First-principles data

- Ti₂CuAg₃ in P6̄m2, no. 187: HSE03 V/N 16.2 Å^3/atom
- AgCu₂GaS₄ in I4̄2m, no. 121: BEEF-vdW V/N 20.3 Å^3/atom
- CdGa₄P₄Se in R3m, no. 160: HSE06 V/N 21.8 Å^3/atom
- BaSr3Pd in Pm-3m: PET-OMat-S (machine-learned potential) V/N 47.1 Å^3/atom
- RbTaSI₂Cl₂ in C2, no. 5: r2SCAN V/N 36.2 Å^3/atom
- Ag2ZnSiO4 in Pc: HSE06 V/N 13.2 Å^3/atom [measured: volume 12.98 Å³/atom (diffraction)]
- Zn3InAlSeS5 in R3: optB88-vdW V/N 22.7 Å^3/atom
- InTe in Fm-3m: LDA V/N 28.2 Å^3/atom [measured: volume 29.22 Å³/atom (diffraction)]
- CsScS₂ in R3m, no. 160: WC V/N 25.0 Å^3/atom
- RuAl3 in P4/nmm: rev-vdW-DF2 V/N 14.5 Å^3/atom
- CsAlTe₂ in C2, no. 5: SOGGA V/N 44.9 Å^3/atom
- Bi₂InSbSe₆ in Pm, no. 6: PET-OMat-S (machine-learned potential) V/N 30.5 Å^3/atom